First-principles data

| formula | symmetry | system | method | remark | result | experiment |
|---|---|---|---|---|---|---|
| MgZn4Te2Se3 | P1 | - | r²SCAN | - | average distance between Te and its 4 nearest neighbours 2.663 Å | - |
| Cd5SSe4 | I4/mmm | - | BEEF-vdW | - | density of states within about 0.2 eV of the Fermi energy 0.291 states/eV per atom | - |
| NbPd2 | Immm | at 4 GPa | LDA | - | density of states within about 0.2 eV of the Fermi energy 0.578 states/eV per atom; average vF 5.885 10⁵ m/s | - |
| Sc3Sb2Se | Immm | uniaxially strained by -2.4% along [100] | WC | - | density of states within about 0.2 eV of the Fermi energy 0.386 states/eV per atom | - |
| CaInGaTe2S2 | P1 | - | PET-MAD-S 1.6 (machine-learned potential) | without LO-TO splitting | ω_max(Γ) 343 cm^-1 | - |
| Sr2MnO2Cl2 | I4/mmm | - | rVV10 | without LO-TO splitting | ω_max(Γ) 493 cm^-1 | - |
| CaFeOS | P2_1 | (100)-plane biaxial strain: +2.4% | HISS | - | magnetic moment per atom 0.00 μ_B/atom | - |
| InSi2HS | P3m1 | - | rev-vdW-DF2 | - | GH 21.85 GPa; aggregate Young's modulus Y (VRH) 52.81 GPa; elastic stiffness coefficient c11 110.5 GPa; elastic stiffness coefficient c12 29.15 GPa; elastic stiffness coefficient c13 11.81 GPa | - |
| La2Rh4CuNiB2 | I4/mmm | - | r²SCAN | - | volume per atom 15.1 Å^3/atom | - |
| Mg2PtAl | P6_3/mmc | - | r2SCAN+D3(BJ)-ATM | - | density of states within about 0.2 eV of the Fermi energy 0.273 states/eV per atom | - |
| InGa5As3Sb3 | P3m1 | +2.4% biaxial strain in the (0001) plane | r2SCAN50 | - | calculated smallest direct gap 2.204 eV; E_strained − E_unstrained 14.92 meV/atom; mean biaxial stress (tension positive) 3.684 GPa | - |
| RbMgTlF4 | I4mm | - | r²SCAN | - | volume per atom 16.3 Å^3/atom | - |
| TiSi3C4 | P3m1 | - | r²SCAN | - | min. optical phonon freq. at Γ (imag. as negative) 117.7 cm^-1; orientation-averaged phonon thermal conductivity at 300 K 136.4 W/m·K; 300 K lattice thermal conductivity (LTC) transverse to the c axis 176.6 W/m·K; c-axis lattice thermal conductivity at 300 K 56.01 W/m·K; κl,avg (300 K, no isotope scattering) 154.3 W/m·K | - |
| Fe2RuGa3 | P4/mmm | - | GGA-PBEsol | - | min. optical phonon freq. at Γ (imag. as negative) 108.8 cm^-1 | - |
| iridium monoboride | Cmcm | - | PET-OMAD-S (machine-learned potential) | - | volume per atom 10.2 Å^3/atom | - |
| V6PdSb | Pm-3 | - | LDA | doubtful: it includes the strain energy of another functional's geometry | E_f -0.12 eV/atom | - |
| Al5P2As3 | I-4m2 | - | r2SCAN+D3(BJ) | - | E_f -0.65 eV/atom | - |
| ZrGeS2Se2 | P-3m1 | - | rVV10 | - | E_f -0.89 eV/atom | - |
| NiPtSb2 | P-3m1 | - | HSE06 | without LO-TO splitting | ω_max(Γ) 231 cm^-1 | - |
| zircon-type scandium vanadate | I4_1/amd | at p = 4 GPa | MACE-MPA-0 (machine-learned potential) | without LO-TO splitting | ω_max(Γ) 921 cm^-1 | ScVO4 (I41/amd) at ambient pressure: highest zone-centre phonon 914.2 cm⁻¹ (powder, Raman) |
| MgMnSi | P4/nmm | - | PBEsol+DMFT | - | maximum long-time d-shell magnetic moment in the paramagnetic phase 2.040 μ_B; maximum equal-time d-shell moment 2.661 μ_B | - |
| GaAsSSe3 | P1 | lattice parameters set to InAsSSe3 values | GGA-PBEsol | - | average nearest-neighbor distance ⟨dNN⟩ 2.300 Å; average distance from the Ga site to its 4 nearest neighbors 2.401 Å | - |
| Pb2SnSTe2 | Cm | - | r²SCAN | doubtful: the cells may differ in a second way, such as a distortion that only some of them made, so their differences needn't come from the stated change | volume per atom 31.6 Å^3/atom | - |
| Zr4Te3Se5 | Cm | - | optB88-vdW | - | density of states within about 0.4 eV of the Fermi energy 0.214 states/eV per atom | - |
| Br2ICl | C2/m | - | rVV10 | - | E_f -0.43 eV/atom | - |
| BaSrAuAs | F-43m | - | GGA-PBEsol | - | me* 0.12 m₀ | - |
| In3GaAlN5 | R3m | - | GGA-PBEsol | - | GH 66.11 GPa; aggregate Young's modulus Y (VRH) 173.3 GPa; elastic stiffness coefficient c11 254.1 GPa; elastic stiffness coefficient c12 101.0 GPa; elastic stiffness coefficient c13 88.54 GPa | - |
| Ti3Zn6Si2Ge | C2/m | - | HSE12+SOC | - | density of states within about 0.4 eV of the Fermi energy 0.222 states/eV per atom; energy of mixing ΔE_mix (reference states: TiZn2Si and TiZn2Ge, both in space group P4/mmm) 1.119 meV/atom | - |
| LaTi2PdRh | Fmm2 | - | TPSS | - | calculated E_gap 0.00 eV | - |
| gold difluoride | Cmce | - | HSE06+D3(BJ) | - | density of states within about 0.4 eV of the Fermi energy 0.258 states/eV per atom | - |
| Sr2Au3Ge | R-3m | - | optB88-vdW | - | volume per atom 23.3 Å^3/atom | - |
| MoPt3 | Pmmn | - | r²SCAN | - | density of states within about 0.2 eV of the Fermi energy 0.657 states/eV per atom | - |